{"compound": "LiNbMoO6", "space_group": "R3, no. 146", "method": "r2SCAN", "V/N [Å³ per atom]": 11.7}
{"compound": "LuCo2B2C", "space_group": "I4/mmm, no. 139", "method": "r2SCAN", "V/N [Å³ per atom]": 10.4}
{"compound": "TaHS2", "space_group": "P63/mmc, no. 194", "method": "rev-vdW-DF2", "V/N [Å³ per atom]": 15.2}
{"compound": "titanyl sulfate", "space_group": "Cc, no. 9", "method": "r2SCAN+rVV10", "V/N [Å³ per atom]": 11.7, "experimental value": "TiO(SO4) (Pnma): volume 12.95 Å³/atom (298 K, diffraction)"}